AuGeSb in F-43m, no. 216; optB88-vdW; cell volume per atom: 24.9 Å³/atom
Cs2SrS2O8 in R-3m, no. 166; LDA; cell volume per atom: 15.1 Å³/atom
NbAl5 in R32, no. 155; LDA; cell volume per atom: 15.8 Å³/atom
Ba2HfOS3 in Immm, no. 71, (001) biaxial strain, ε = -0.5%; vdW-DF-cx; cell volume per atom: 23.6 Å³/atom
C6H17AsN2O5 in P-1; MACE-MPA-0+D3(BJ) (machine-learned potential); cell volume per atom: 8.7 Å³/atom [lab value: volume = 8.40 Å³/atom (120 K, diffraction)]
Zr2HgAl in P4/mmm, no. 123; SevenNet-l3i5 (machine-learned potential); cell volume per atom: 20.5 Å³/atom
Sr3Al2Sn4 in C2/m, no. 12; LDA; cell volume per atom: 27.8 Å³/atom
Fe3Co3Pt2 in Fmmm, no. 69; GGA-PBEsol; cell volume per atom: 12.0 Å³/atom
RhCu7 in P-6m2; PET-OMat-S (machine-learned potential); cell volume per atom: 13.4 Å³/atom
Rb2MnFeC6N6 in Fm-3m; SevenNet-0 (machine-learned potential); cell volume per atom: 15.8 Å³/atom
nickel oxide (NiO) in R-3m, no. 166, ε_[1-100] = +1.5%, uniaxial; r²SCAN; cell volume per atom: 9.1 Å³/atom [lab value: unstrained NiO (Fm-3m): volume = 9.12 Å³/atom (diffraction)]
Ta2AlC MAX phase in P6_3/mmc, no. 194, pressurized to 15 GPa; r²SCAN; cell volume per atom: 13.4 Å³/atom
Sr3Al3Si2SbO14 in P321; HSE; cell volume per atom: 12.8 Å³/atom
Ru4Rh in I4/m, no. 87; GGA-PBEsol; cell volume per atom: 13.4 Å³/atom
Ta2Ru4CoNi in P4/mmm, no. 123, ε_[001] = -2%, uniaxial; GGA-PBEsol; cell volume per atom: 13.4 Å³/atom
Sc2CrNi9 in P4/mmm, no. 123; GGA-PBEsol; cell volume per atom: 11.6 Å³/atom